DFT results

AuCu7 [Fm-3m]; AM05; volume per atom 12 Å³/atom
Ca5VO6 [C2/m], -1% uniaxial strain along [010]; r²SCANh (remark: not the ground state); volume per atom 13 Å³/atom
ZnCdOS [Cc]; SG4; volume per atom 17 Å³/atom
AgGaAl5 [P4/mmm]; DFT-PBEsol; volume per atom 18 Å³/atom
Y2ScIn2 [Immm]; DFT-PBEsol; volume per atom 27 Å³/atom
LaNi2BiC [Cmcm]; DFT-PBEsol; volume per atom 17 Å³/atom
HfTi3 [P4/mmm]; r²SCAN+SOC; volume per atom 19 Å³/atom
Cs2KRbTe2 [P-4m2]; DFT-r2SCAN; volume per atom 55 Å³/atom
LaRh2Pd4 [I4/mmm]; DFT-PBEsol; volume per atom 17 Å³/atom
K2ScTlI6 [R3]; DFT-r2SCAN; volume per atom 45 Å³/atom
Ba2IrNiO6 [Fm-3m], +2% biaxial strain in the (001) plane; DFT-r2SCAN; volume per atom 13 Å³/atom
Ta [Im-3m], +1.2% uniaxial strain along [111]; DFT-HSE06; volume per atom 18 Å³/atom [lab value: unstrained Ta (Im-3m): volume = 18.01 Å³/atom (diffraction)]
CMo2 [P-3m1]; r²SCAN+SOC; volume per atom 12 Å³/atom
Hg2SnSiSb4 [I-4]; DFT-PBEsol; volume per atom 32 Å³/atom
vacancy-ordered double perovskite Cs2HfBr6 [Fm-3m]; N12; volume per atom 38 Å³/atom
Ba2MgS2Cl2 [I4/mmm]; PBEsol+D3(BJ); volume per atom 26 Å³/atom
Cs3Au2Br [Immm], at 1 GPa; DFT-HSE06; volume per atom 47 Å³/atom
AuGeTe4 [C2/m], -1.2% biaxial strain in the (010) plane; rev-vdW-DF2; volume per atom 28 Å³/atom
KAgSO4 [I-4]; DFT-r2SCAN; volume per atom 19 Å³/atom
TaRuIrAl [Pmmm]; DFT-r2SCAN; volume per atom 15 Å³/atom
Li3NbSe2Te2 [Cmm2]; HISS; volume per atom 34 Å³/atom
CeScSi [I4/mmm], -1% biaxial strain in the (001) plane; SevenNet-0 (machine-learned potential); volume per atom 24 Å³/atom [lab value: unstrained CeScSi (I4/mmm): volume = 24.26 Å³/atom (diffraction)]
Cd2Zn2S3Se [Amm2]; PET-MAD-S 1.6 (machine-learned potential); volume per atom 23 Å³/atom
CsRbBr2 [P-6m2], 1 + 1 superlattice; WC; volume per atom 43 Å³/atom